C₂FeY₂ (space group C2/m) was studied in r2SCAN+rVV10, where its volume equals 15.8 Å³/atom. Within DFT (r2SCAN), Ca₂IP (space group R-3m) is found to have a volume of 29.8 Å³/atom. As measured, it has a volume of 29.75 Å³/atom (diffraction). Within DFT (r2SCAN), Ba₂₄Cr₇O₄₈Te (space group Cm) is found to have a bulk modulus of 37 GPa. A neutral mercury vacancy in Hg₄S₃Se (space group P3₁21) was studied in DFT (r2SCAN), where its change of the net moment by a vacancy equals 0.00 μB. normal spinel Al₂MgO₄ was studied in DFT (LDA), where its density equals 3.66 g/cm³ and its energy above competing phases equals -30 meV/atom. When it is measured, the density is 3.6 g/cm³. Dilute-limit Y incorporation in CGaNb₂ MAX phase was studied in DFT (r2SCAN), where its heat of solution of Y equals -0.39 eV, its heat of solution of Y at saturation equals 1.25 eV and its change of volume by one atom of Y equals 9.8 Å³. Within r2SCAN+U, CaFeMgNaO₁₂Si₄ (space group C2) is found to have a shear modulus of 72 GPa and a Young's modulus of 179 GPa. Within DFT (r2SCAN), Ca₄O₁₁Ti₄ (space group P1) is found to have a shear modulus of 86 GPa and a Young's modulus of 219 GPa. Sc7NbN8 (space group Fm-3m) was studied in DFT (r2SCAN), where its volume equals 11.2 Å³/atom. CaHg3 (space group P63/mmc) was studied in DFT (r2SCAN), where its shear modulus equals 11 GPa and its Young's modulus equals 30 GPa. Within DFT (r2SCAN), BCoMo (space group Pnma) is found to have a shear modulus of 195 GPa and a Young's modulus of 489 GPa. HfO₄Zr (space group P2₁/c) was studied in the study of doping limits (r2SCAN, against HSE06's band edges), where its n-type doping limit below the conduction-band bottom equals 0.15 eV and its p-type doping limit above the valence-band top equals 1.05 eV.